Simulation summary

Within r²SCAN, Cu2S3Si (No. 14) is found to have a bulk modulus K of 56 GPa. Within r²SCAN, skutterudite As12Fe4La is found to have a bulk modulus K of 123 GPa. LaN2Th (No. 166) was studied in r²SCAN, where its bulk modulus K equals 155 GPa. AsSc3Se2 (No. 15) was studied in r²SCAN, where its bulk modulus K equals 87 GPa. BiSbSe2Te (No. 160) was studied in r²SCAN+rVV10, where its bulk modulus K equals 34 GPa. When BiSbSe2Te (alloy, R-3m) is measured, the bulk modulus is 46.5 GPa (high-pressure X-ray diffraction). AcAu3 (P63/mmc) was studied in r²SCAN, where its bulk modulus K equals 82 GPa. Within r²SCAN+U, Ni4CoO8 (C2/m) is found to have a bulk modulus K of 133 GPa. ullmannite-type BiIrTe was studied in r²SCAN, where its bulk modulus K equals 120 GPa.